| formula | symmetry | case | functional | remark | result | measured |
|---|---|---|---|---|---|---|
| MgNi2Cu3 (0001) surface | R-3m | 6.3 Å film | DFT (LDA) | doubtful: it includes the strain energy of another functional's geometry | surface energy γ 1.78 J m⁻² | - |
| BaThP2O8 | C2/c | neutral V_O (site 2 of 4), 48-atom cell, from the pure elements | DFT-r2SCAN | - | formation energy E_f 5.05 eV | - |
| BaCu2Ga5 | Immm | Ni_Cu, 1 in 8 | DFT-HSE06 | - | substitution energy E_sub -0.63 eV | - |
| Na2MgSnSe4 (100) surface | I-4 | 10.3 Å film | DFT-PBEsol | - | computed band gap 1.73 eV | - |
| TaNb5 | F-43m | - | r2SCAN+SOC | - | volume per atom 18.6 Å³ per atom | - |
| CaNiIn2 (001) surface | Cmcm | 7.5 Å film | MACE-MPA-0 (machine-learned potential) | - | surface energy γ 0.91 J m⁻² | - |
| antifluorite magnesium methanide | - | - | DFT (LDA) | - | volume per atom 13.1 Å³ per atom | - |
| Ti5Ta3C4 | R3m | neutral V_Ti (site 3 of 3), 24-atom cell, from the pure elements | vdW-DF-cx | doubtful: it includes the strain energy of another functional's geometry | formation energy E_f 4.84 eV | - |
| Zr2CrZn (110) surface | P4/mmm | 9.2 Å film | DFT-HSE06 | doubtful: it includes the strain energy of another functional's geometry | surface energy γ 0.77 J m⁻² | - |
| theta-aluminum(III) oxide (100) surface | C2/m | 22.9 Å film | r2SCAN+rVV10 | - | valence band maximum below the vacuum level 7.09 eV | - |
| HgBiAs (11-20) surface | P3m1 | 10.2 Å film | r2SCAN+SOC | doubtful: it includes the strain energy of another functional's geometry | surface energy γ 0.22 J m⁻² | - |
| LiNbO3-type MgTiO3 | R3c | V substituting for Ti, 1 in 8 | DFT-r2SCAN | - | substitution energy E_sub 2.57 eV | - |
| Cs2TlSb | Imm2 | - | HLE16 | - | electron effective mass m* 1.13 m_0 | - |
| TiV | P4/nmm | - | rev-vdW-DF2 | - | N(E) within ~0.4 eV of EF 1.580 states/eV per atom | - |
| TiNb3C2P2 | P3m1 | (11-20) surface, 6.5 Å film | DFT-PBEsol | - | surface energy γ 2.80 J m⁻² | - |
| HgS (mercury(II) sulfide) | Pnma | - | rev-vdW-DF2 | - | volume per atom 24.8 Å³ per atom | HgS (F-43m): volume = 25.05 Å³/atom (diffraction) |
| NaCoF3 (100) surface | Pnma | 11.2 Å film | DFT-PBEsol | not the ground state | magnetic moment 0.60 μB/atom | - |
| Pb7S3Se4 (100) surface | C2/m | 8.6 Å film | DFT-HSE06 | - | CBM depth below vacuum 3.83 eV | - |
| SrY2F8 | C2 | - | DFT-r2SCAN | - | volume per atom 12.9 Å³ per atom | - |
| Cu2HgSiS2Se2 (110) surface | Fmm2 | 8.3 Å film | DFT-r2SCAN | - | CBM depth below vacuum 5.58 eV | - |
| Pd8Zn3 | C2/m | - | PET-OMAD-S (machine-learned potential) | - | volume per atom 14.2 Å³ per atom | - |
| Ca2Ag4Al5 | Fmmm | Cd_Al (site 3 of 3), 1 in 15 | DFT-HSE06 | - | substitution energy E_sub 0.06 eV | - |
| BaAu2AlSn | P4/nmm | neutral Sn-on-Au antisite (9-fold site), 30-atom cell, from the pure elements | DFT-r2SCAN | doubtful: a label or description may not fit the structure that was computed | formation energy E_f 0.84 eV | - |
| SrPd2Bi | Pna21 | - | PET-OMAD-S (machine-learned potential) | without LO-TO splitting | highest-frequency Γ mode without LO–TO splitting 178 cm⁻¹ | - |